First-principles data

With PET-OMat-S+D3(BJ) (machine-learned potential), we obtain for InGa4As2P3 in P1 a volume per atom of 22 Å3/atom.
With r2SCAN, we obtain for NiZnAl4 in No. 97 a volume per atom of 14 Å3/atom.
Calculations on sudburyite (PdSb) with PBE yield a volume per atom of 22 Å3/atom. As measured, PdSb (P63/mmc) has a volume of 20.10 Å³/atom (diffraction).
With SevenNet-l3i5 (machine-learned potential), we obtain for ZrGe2SiO8 in No. 10 a volume per atom of 10 Å3/atom.
Calculations on BN in F-43m with non-SCC DFTB+LJ (tight binding) yield a volume per atom of 7 Å3/atom. Experimentally, it has a volume of 5.91 Å³/atom (diffraction).
Calculations on HfZrMo4 in No. 216 with SevenNet-0 (machine-learned potential) yield a volume per atom of 18 Å3/atom.
With r2SCAN+rVV10, we obtain for ScGeBiTe4 in No. 160 a volume per atom of 31 Å3/atom.
Calculations on MgTiCu2 in No. 123 with PET-OMat-S (machine-learned potential) yield a volume per atom of 15 Å3/atom.